Calculated properties

| Crystal | Symmetry | Functional | Volume [Å3/atom] | experimental value |
|---|---|---|---|---|
| VB4 | Immm | r2SCAN | 7.8 | - |
| MgPtO$_3$ | #12 | r2SCAN | 11.6 | - |
| Be$_2$PH | #63 | r2SCAN | 12.3 | - |
| Sr$_2$La$_3$Nb$_3$O$_{14}$ | #5 | r2SCAN | 14.7 | - |
| Al$_9$Bi$_2$Sb$_9$ | #160 | r2SCAN | 30.2 | - |
| RuOs$_3$ | #194 | r2SCAN | 13.9 | - |
| GeSe | Pca21 | r²SCAN+D4 | 23.8 | GeSe (Pnma): volume = 22.91 Å³/atom (diffraction) |
| burnt lime (CaO) | #194 | HSE06 | 13.9 | CaO (Fm-3m): volume = 13.92 Å³/atom (300 K, diffraction) |
| Ni3Ge2 | Pmma | r2SCAN | 12.5 | - |
| BaCo2(AsO4)2 | R-3 | r²SCAN+U | 13.1 | volume = 13.08 Å³/atom (293 K, diffraction) |
| RbWSbO$_6$ | #46 | r2SCAN | 15.2 | - |
| Mg$_4$NiGe | #64 | r2SCAN | 18.9 | - |
| Lu$_3$AsSeS | #44 | r²SCAN+rVV10 | 21.2 | - |
| ZrMo$_4$O$_{14}$ | #2 | rev-vdW-DF2 | 15.0 | - |
| HfPt2Be8 | R3m | PBEsol | 10.9 | - |
| Mg3Zn9As8 | I212121 | r²SCAN+rVV10 | 20.8 | - |
| Sc4InSe6 | Cmcm | r2SCAN | 23.5 | - |
| CdV2O4 | I41/a | r²SCAN+U | 11.8 | CdV2O4 (Fd-3m): volume = 11.74 Å³/atom (diffraction) |
| SrBe$_2$B | #12 | r²SCAN+rVV10 | 15.9 | - |
| LiGaAs$_4$ | #76 | r²SCANh | 23.7 | - |
| TlBiS$_4$ | #73 | r²SCAN+rVV10 | 24.3 | - |
| La$_2$ZrTiO$_4$N$_2$ | #4 | r2SCAN | 13.3 | - |
| Cs$_4$K$_2$Ti$_2$O$_7$ | #14 | r2SCAN | 22.4 | - |
| RuGaAl | #107 | r2SCAN | 13.8 | - |
| Sn$_4$O$_7$ | #14 | r2SCAN | 13.3 | - |
| ZrCoGe | #62 | r2SCAN | 15.6 | - |
| LiOsPt | #156 | r2SCAN | 13.9 | - |
| Mg$_5$Ag$_2$Sb$_4$ | #82 | r2SCAN | 26.7 | - |
| Li$_{18}$ZnNi$_3$Mn$_4$(CO$_3$)$_8$F$_{18}$ | #2 | r2SCAN | 8.9 | - |
| Ba2SrAu2Al2O5 | P1 | r2SCAN | 19.3 | - |
| Zn2AlO2N | Cmc21 | r2SCAN | 11.3 | - |
| Cu$_2$SiO$_3$ | #59 | r2SCAN | 10.5 | - |